First-principles data

Ni2AuGa (P4/mmm) was studied in HSE12s, where its lowest q = 0 optical phonon frequency ν_opt (minus sign if imaginary) equals 92.57 cm^-1.
Hg3BeTeS3 (No. 160) (-0.8% axial strain in the [1-100] direction) was studied in HSE, where its unit-cell parameter a equals 8.102 Å, its c-axis length equals 10.33 Å, its crystallographic density Dx equals 7.038 g/cm³, its average nearest-neighbor distance ⟨dNN⟩ equals 2.308 Å, its d_min(Hg–first shell) equals 2.486 Å and its maximum distance from Hg to its first-shell neighbors equals 2.737 Å.
WTaRu6 (P-6m2) was studied in GGA-PBEsol, where its lowest q = 0 optical phonon frequency ν_opt (minus sign if imaginary) equals 40.47 cm^-1.
Measurements on HfS3 (P21/m) find a band gap of 1.95 eV. HfS3 (P21/m) was studied in SOGGA11-X, where its calculated bandgap energy equals 3.68 eV.
Within HSEsol, Nb3Rh (Pm-3n) is found to have a density of states within about 0.2 eV of the Fermi energy of 0.345 states/eV per atom.
Within LDA, PbHfO3 (lead hafnium oxide) (No. 160) is found to have a ⟨ε∞⟩ of 5.776, a long-wavelength refractive index n∞ averaged over polarisation directions of 2.403 and a birefringence (ne − no) of -0.047.
Within PET-OMat-S (machine-learned potential), hexagonal Pd2Ge (No. 189) (-1% isotropic strain within the (0001) plane) (remark: without LO-TO splitting) is found to have an ω_max(Γ) of 230 cm^-1.
Ca4PbTe5 (I4/mmm) (+5.4% shear strain between [100] and [001]) was studied in r²SCAN, where its calculated minimum direct band gap equals 1.585 eV.
AlGe2Sb (No. 122) was studied in GGA-PBEsol, where its bulk modulus K equals 57 GPa.
Within r²SCAN+D3(BJ)-ATM, Cs2HOCl (P21/m) (on the lattice of Rb2HOCl) (remark: without LO-TO splitting) is found to have an ω_max(Γ) of 3775 cm^-1.
Within SevenNet-0 (machine-learned potential), Zn2ZrY (No. 123) is found to have a c44 of 23.98 GPa, a polycrystalline Poisson's ratio ν (Hill average) of 0.402, an isotropic aggregate VP of 4.008 km s⁻¹, a speed of sound (shear waves, polycrystal) of 1.619 km s⁻¹ and a Debye temperature from elastic wave velocities of 198.6 K.
GaNiPdZr (No. 216) was studied in HSEsol, where its cell volume per atom equals 14.9 Å^3/atom.